[PBEsol] ScMoO2 (R-3m), (11-20) slab, thickness t = 7.6 Å: electronic DOS in a window of about ±0.2 eV centered on the Fermi energy = 0.435 states/eV per atom
[r²SCAN+D3(BJ)] Ga8Te5S3 (P3m1), Sb substituting for S (site 2 of 3), 1 in 9: substitution energy = 1.49 eV
[r²SCAN+SOC] YRhInGa4 (P4/mmm), Sn on the Ga site, 1 in every 16 substituted: electronic DOS in a window of about ±0.4 eV centered on the Fermi energy = 0.295 states/eV per atom
[PBEsol] Ga5P2As2Sb (C2): shortest interatomic distance = 2.360 Å
[SOGGA] Ir16NiPt (C2/m): electronic DOS in a window of about ±0.4 eV centered on the Fermi energy = 1.052 states/eV per atom
[r²SCAN+SOC] TiNbMo6 (Amm2), neutral missing Mo atom (site 1 of 4), 32 atoms per supercell: electronic DOS in a window of about ±0.4 eV centered on the Fermi energy = 0.733 states/eV per atom
[PBEsol] monoclinic gadolinium oxyorthosilicate, F on the O site (site 2 of 5), 1 in every 20 substituted: net spin magnetization integrated over the cell = 55 μ_B, largest local spin magnetic moment μ_spin = 6.780 μ_B
[OFR2] MgZn2O3 (P-3m1), (11-20) surface, 9.0 Å film: calculated band-gap energy = 0.77 eV; vs experiment: MgZn2O3 (alloy, P63mc): band gap 3.99 eV (film, optical transmission)
[HSE06] LiNbO2 (P63/mmc): calculated max. energy gap near E_F = 2.443 eV, calculated ε(lowest unoccupied) − ε(highest occupied) = 2.443 eV
[HSE06] MnRu2RhGa2 (C2/m) (remark: not the ground state): mean atomic volume = 13.6 Å^3/atom
[PBEsol] FeAuSb4 (P2/m), (110) slab, thickness t = 12.5 Å: work function = 4.63 eV
[r2SCAN] Ta2Ir2AlSb (Fdd2): a-axis lattice constant = 8.633 Å, lattice parameter b = 8.633 Å, c lattice constant = 12.21 Å
[HSE06] Ir8Al7Co (Cmmm), intermediate defect pair: electronic DOS in a window of about ±0.4 eV centered on the Fermi energy = 0.089 states/eV per atom, spin polarisation of the electronic states near the Fermi level = 8.63 %, net spin magnetization integrated over the cell = 5.513 μ_B, largest local spin magnetic moment μ_spin = 2.372 μ_B
[HSE06] GaAl4Se7 (Pmn21), neutral Al-on-Se antisite (site 1 of 4), 24-atom cell, from the pure elements (remark: doubtful: it includes the strain energy of another functional's geometry): E_f = 1.53 eV
[SevenNet-0 (machine-learned potential)] CrPt6Au (P4/mmm), Ga on the Au site, 1 in every 4 substituted: substitution energy = -1.69 eV
[TPSS] ScSCl (Pmmn), atomically thin sheet, layer count 2: VBM depth below vacuum = 6.78 eV
[HSE06] Mg4Pd3Au (R-3m), (11-20) slab, thickness t = 6.7 Å: work function = 4.07 eV
[HSE06] CdHg2Zn3Te6 (Pm), neutral Cd-on-Hg antisite defect (site 1 of 2), 24 atoms per supercell: calculated max. energy gap near E_F = 1.256 eV, calculated ε(lowest unoccupied) − ε(highest occupied) = 1.256 eV
[r2SCAN] MnPtCu2 (I4/mmm), (100) slab, thickness t = 7.4 Å: mean distance to the closest neighbouring atom = 2.580 Å, film thickness t from the outermost nuclear positions = 5.675 Å, shortest interatomic distance = 2.558 Å
[r²SCAN+rVV10] Hf2MoPtSi2 (Pmn21): mean atomic volume = 16.2 Å^3/atom
[PBEsol] UFe8Al4 (I4/mmm), Co on the Fe site (site 2 of 2), dopant: Co, 12.5% (remark: doubtful: differences from other cells or methods may come from unequal k-meshes, smearings or other settings): ΔV/V (per-atom volumes) = -0.090 %
[r²SCAN+D3(BJ)] β-gallium selenide, Fe on the Ga site, 1 in every 16 substituted: substitution energy = 1.72 eV
[r2SCAN] NpS (Pm-3m), neutral Np vacancy, 32-atom cell, Np-rich (remark: doubtful: it includes the strain energy of another functional's geometry): E_f = -1.24 eV
[BLYP] Nb3Te4 (P63/m), Mo on the Nb site, 1 in every 12 substituted (remark: doubtful: it includes the strain energy of another functional's geometry): substitution energy = 0.74 eV